{"formula": "Ba4N2BrI", "sg": "#166", "xc": "r2SCAN meta-GGA", "enthalpy of formation [eV per atom]": -1.41}
{"formula": "Lu2In2GaN5", "sg": "#166", "xc": "GGA-PBEsol", "lowest zone-center optical phonon frequency (negative if imaginary) [cm^-1]": 53.48}
{"formula": "Ge2Sn4SiC", "sg": "Amm2", "xc": "r2SCAN meta-GGA", "enthalpy of formation [eV per atom]": 0.41}
{"formula": "IrSe2", "sg": "#136", "xc": "r2SCAN meta-GGA", "volume [Å³ per atom]": 20.7, "experiment": "IrSe2 (Pnma): volume = 19.35 Å³/atom (diffraction)"}
{"formula": "scheelite-type SrMoO4", "sg": "I41/a", "case": "+1.5% biaxial strain in the (100) plane", "xc": "r2SCAN meta-GGA", "remark": "without LO-TO splitting", "ω_max(Γ) [cm^-1]": 900, "experiment": "unstrained SrMoO4 (I41/a): highest zone-centre phonon = 886 cm⁻¹ (powder, FT-Raman)"}
{"formula": "Sr3Ag2Mg2P4", "sg": "#164", "case": "(10-10) plane strained biaxially by +2%", "xc": "r2SCAN meta-GGA", "computed lowest direct band-gap energy E_dir [eV]": 0.764}
{"formula": "LaIn2Al2", "sg": "#139", "xc": "GGA-PBEsol", "N(E) within ~0.4 eV of EF [states/eV per atom]": 0.500, "largest normal-mode wavenumber at the simulation cell's Brillouin-zone center [cm^-1]": 259.6}
{"formula": "RbKAuAs", "sg": "#11", "case": "(010) plane strained biaxially by -1.5%", "xc": "GGA-PBEsol", "volume [Å³ per atom]": 29.8}
{"formula": "Mg5ZnTeS2Se3", "sg": "#1", "xc": "PET-OMat-S+D3(BJ) (machine-learned potential)", "volume [Å³ per atom]": 25.0}
{"formula": "Y4HfZrZn6", "sg": "#12", "xc": "MACE-MPA-0 (machine-learned potential)", "bulk modulus B [GPa]": 66}
{"formula": "HfO2", "sg": "#137", "case": "(001) plane strained biaxially by -1.2%", "xc": "GGA-PBEsol", "volume [Å³ per atom]": 10.6, "experiment": "unstrained HfO2 (P21/c): volume = 11.53 Å³/atom (diffraction)"}
{"formula": "InAl3Sb2P2", "sg": "#156", "case": "+1.5% strain applied along the [1-100] axis", "xc": "r2SCAN meta-GGA", "computed lowest direct band-gap energy E_dir [eV]": 0.469}
{"formula": "Cs2CaMgAs2", "sg": "#115", "xc": "GGA-PBEsol", "enthalpy of formation [eV per atom]": -0.78}
{"formula": "Y2AsN", "sg": "#123", "xc": "vdW-DF3-opt2", "volume [Å³ per atom]": 19.6}
{"formula": "ZnRuAs", "sg": "P-62m", "xc": "r2SCAN meta-GGA", "volume [Å³ per atom]": 14.9}
{"formula": "Cd2MnS3", "sg": "P63mc", "case": "+2% biaxial strain in the (11-20) plane", "xc": "HSE06 hybrid DFT", "remark": "not the ground state", "εzz (z normal to the (11-20) plane) [%]": -2.044}